Computed values

According to GFN1-xTB (tight binding), Al3As3BiIn (Amm2) has a volume of 26.3 Å³/atom.
At the DFT (r2SCAN) level, V2InO6 (C2/m) (+1.5% biaxial strain in the (001) plane) shows a volume of 11.6 Å³/atom.
According to PET-OMat-S (machine-learned potential), BCu3S4 (I-42m) has a volume of 15.9 Å³/atom.
According to hybrid DFT (HSE06), C8Hf3Sc5 (R-3m) has a volume of 12.6 Å³/atom.
At the r²SCAN+rVV10 level, AsMnMo (P4/nmm) shows a volume of 15.4 Å³/atom.
According to rev-vdW-DF2, Mo3Se4Te4V (Pm) has a volume of 22.9 Å³/atom.
According to Stillinger-Weber (force field), Cd2S3Se3Zn4 (P1) has a volume of 22.9 Å³/atom.
At the hybrid DFT (HSE06) level, Ni4BSi (P4/mmm) shows a volume of 10.6 Å³/atom.
At the HSEsol level, Ti2C (P-3m1) shows a volume of 12.8 Å³/atom.
According to MACE-MPA-0 (machine-learned potential), MoS3Sr (Pm-3m) (at 4.5 GPa) has a volume of 20.8 Å³/atom.
According to EAM (force field), CuPt7 (Fm-3m) (at 10 GPa) has a volume of 14.0 Å³/atom. When CuPt7 (Fm-3m) at ambient pressure is measured, the volume is 14.77 Å³/atom (diffraction).
At the hybrid DFT (HSE06) level, Rh3Ti5 (Im-3m) shows a volume of 14.8 Å³/atom.
According to PET-OMat-S (machine-learned potential), CRuY2Zn (P4/mmm) (-1% biaxial strain in the (100) plane) has a volume of 18.8 Å³/atom.
At the DFT (r2SCAN) level, Al2As3Na2 (P2_1/c) (-2.4% biaxial strain in the (010) plane) shows a volume of 21.9 Å³/atom. Measurements on unstrained Al2As3Na2 (P21/c) find a volume of 22.70 Å³/atom (diffraction).
According to hybrid DFT (HSE06), Cl5MoORb2 (I4mm) has a volume of 28.7 Å³/atom.
At the PET-OMAD-S (machine-learned potential) level, N5Ta4 (I4/m) (-2% biaxial strain in the (100) plane) shows a volume of 10.7 Å³/atom.
At the hybrid DFT (HSE06) level, SrAs2Se3S (P1) (P1 order with 36% unlike pairs) shows a volume of 29.6 Å³/atom.
At the DFT (r2SCAN) level, TiCoCu (I4mm) (at 5 GPa) shows a volume of 12.4 Å³/atom.
According to PBEsol+D3(BJ), diphosphorus triselenide (P-3m1) has a volume of 19.9 Å³/atom.
According to DFT (r2SCAN), delta′-NbN (P63/mmc) has a volume of 10.7 Å³/atom. Experimentally, it has a volume of 10.55 Å³/atom (diffraction).
At the MS1 level, Ag4AuSc5 (P4/mmm) shows a volume of 19.9 Å³/atom.
According to DFT-PBEsol, N6TaTiZr4 (Amm2) (-1% biaxial strain in the (100) plane) has a volume of 11.0 Å³/atom.
At the DFT (r2SCAN) level, ordered Sn0.125Ge0.125Si0.75 (P1) shows a volume of 22.0 Å³/atom.
At the WC level, SeSn3Te2 (P-3m1) (+0.5% uniaxial strain along [0001]) shows a volume of 29.3 Å³/atom.
At the DFT-PBEsol level, Al4CoIrNi2 (I4mm) shows a volume of 12.1 Å³/atom.
At the DFT-PBEsol level, NbO12Sb6 (R-3) shows a volume of 14.9 Å³/atom.
At the DFT (r2SCAN) level, KScSe2 (P4/mbm) shows a volume of 28.6 Å³/atom.
According to DFT (r2SCAN), CuGa4Ir3La2 (P-4m2) has a volume of 18.8 Å³/atom.
At the DFT (r2SCAN) level, ordered Hf0.5Ti1.5CN (Pmmm) shows a volume of 10.5 Å³/atom.
According to SevenNet-l3i5 (machine-learned potential), W3Si5C8 (P3m1) has a volume of 11.3 Å³/atom.
According to hybrid DFT (HSE06), AlNb2V3 (P4/mmm) has a volume of 15.1 Å³/atom.
According to PET-MAD-S 1.6 (machine-learned potential), CdMg2Se3 (C2/m) has a volume of 21.4 Å³/atom.